{"compound": "Sn₂FeNaO₆", "space_group": "C2/c, No. 15", "system": "biaxially strained by +0.8% in the (001) plane", "method": "r2SCAN meta-GGA", "remark": "not the ground state", "mean atomic volume [A^3/atom]": 13.9}
{"compound": "Zr₂SrPbO₆", "space_group": "P4/mmm, No. 123", "method": "WC", "computed energy gap [eV]": 3.05}
{"compound": "CoNiB₂", "space_group": "I-4m2, No. 119", "method": "r2SCAN meta-GGA", "remark": "doubtful: it includes the strain energy of another functional's geometry", "formation enthalpy [eV per atom]": -0.27}
{"compound": "Sn2PbSi", "space_group": "Pmm2", "method": "DFT (PBE)", "cell parameter a [angstrom]": 4.521, "lattice parameter b [angstrom]": 4.587, "c [angstrom]": 6.535, "ρ_calc [g/cm3]": 5.792, "average nearest-neighbor distance ⟨d_NN⟩ [angstrom]": 2.748, "shortest Si nearest-neighbour distance [angstrom]": 2.690}
{"compound": "CO₂", "space_group": "P4₃2₁2, No. 96", "method": "PBE0@PBE", "computed energy gap [eV]": 9.85}
{"compound": "Hg₃SSeTe", "space_group": "P3m1, No. 156", "system": "biaxially strained by +1.6% in the (0001) plane", "method": "DFT (PBE)", "ε_zz (z normal to the (0001) plane) [%]": -1.189}
{"compound": "NiRhRu", "space_group": "I4mm, No. 107", "method": "DFT-LDA", "remark": "doubtful: it includes the strain energy of another functional's geometry", "formation enthalpy [eV per atom]": 0.09}
{"compound": "hcp Re", "space_group": "P6₃/mmc, No. 194", "system": "biaxially strained by +1.5% in the (0001) plane", "method": "DFT (PBEsol)", "computed energy gap [eV]": 0.00, "experiment": "unstrained Re (P63/mmc): band gap 0 eV (a metal, no gap)"}
{"compound": "2H-SiGe", "method": "r2SCAN meta-GGA", "longitudinal wave velocity of the polycrystalline aggregate [km s⁻¹]": 6.574, "aggregate shear-wave velocity V_S [km s⁻¹]": 4.012, "elastic Debye temperature θ_D [K]": 474.8}
{"compound": "CuSr₂O₃", "space_group": "Immm, No. 71", "method": "DFT (PBE)", "density of states within about 0.2 eV of the Fermi energy [states/eV per atom]": 0.122}
{"compound": "beta-PbO₂", "space_group": "P4₂/mnm, No. 136", "method": "SCAN", "mean atomic volume [A^3/atom]": 14.3, "experiment": "volume 13.88 Å³/atom (diffraction)"}
{"compound": "Ag2ZnSiH8", "space_group": "P3m1", "method": "DFT-LDA", "density of states within about 0.4 eV of the Fermi energy [states/eV per atom]": 0.131}
{"compound": "Ga3AlP3As", "space_group": "Cm", "system": "+3% uniaxial strain along [010]", "method": "GFN1-xTB (tight binding)", "mean atomic volume [A^3/atom]": 22.7}
{"compound": "AlNiFeRu", "space_group": "F-43m, No. 216", "method": "MACE-MPA-0 (machine-learned potential)", "Hill-averaged shear modulus G_H [GPa]": 71.77, "isotropic Young's modulus in the Voigt–Reuss–Hill (VRH) scheme [GPa]": 192.0, "elastic stiffness constant C11 [GPa]": 243.5, "elastic stiffness constant C12 [GPa]": 173.3, "elastic stiffness constant C44 [GPa]": 115.4, "Poisson's ratio (Hill)": 0.337}
{"compound": "Cu₆MoZr", "space_group": "Pmm2, No. 25", "method": "DFT (PBE)", "formation enthalpy [eV per atom]": 0.07}
{"compound": "TaNbC2", "space_group": "P-6m2", "method": "SevenNet-l3i5 (machine-learned potential)", "lowest zone-centre optic mode frequency (negative when imaginary) [1/cm]": 144.8}
{"compound": "BiInGa2O6", "space_group": "R3", "system": "+2.4% shear strain between [1-100] and [0001]", "method": "DFT (PBE)", "average electron effective mass [mₑ]": 0.63}
{"compound": "Mn5Si3-type Nb₅Si₃", "system": "P = 8 GPa", "method": "DFT (PBE)", "mean atomic volume [A^3/atom]": 15.7, "experiment": "Nb5Si3 (I4/mcm) at ambient pressure: volume 16.03 Å³/atom (diffraction)"}
{"compound": "SnCdO₂", "space_group": "P4mm, No. 99", "method": "rev-vdW-DF2", "cell parameter a [angstrom]": 3.974, "ρ_calc [g/cm3]": 6.274, "average nearest-neighbor distance ⟨d_NN⟩ [angstrom]": 2.224}
{"compound": "Tl₃SbTe₃", "space_group": "R3m, No. 160", "method": "rSCAN", "remark": "doubtful", "average electron effective mass [mₑ]": 0.21}
{"compound": "SnAuZnLi", "space_group": "F-43m, No. 216", "system": "P = 6 GPa", "method": "r2SCAN+SOC", "density of states within about 0.2 eV of the Fermi energy [states/eV per atom]": 0.198, "average v_F [10⁵ m/s]": 10.58}
{"compound": "AlGa₅N₆", "space_group": "P3m1, No. 156", "system": "-3.6% biaxial strain parallel to (10-10), zero out-of-plane strain", "method": "DFT (PBE)", "lowest zone-centre optic mode frequency (negative when imaginary) [1/cm]": 75.34, "mean clamped-ion dielectric constant": 5.403, "mean long-wavelength refractive index": 2.324}
{"compound": "perovskite MgGeO3", "space_group": "Pnma", "system": "+0.5% biaxial strain in the (001) plane", "method": "rigid-ion Morse (force field)", "mean atomic volume [A^3/atom]": 9.5, "experiment": "unstrained MgGeO3 (C2/c): volume 10.88 Å³/atom (293 K, diffraction)"}
{"compound": "GeSi₃O₈", "space_group": "Cmmm, No. 65", "system": "biaxially strained by -1.5% in the (001) plane", "method": "DFT (PBEsol)", "computed lowest direct bandgap [eV]": 4.045}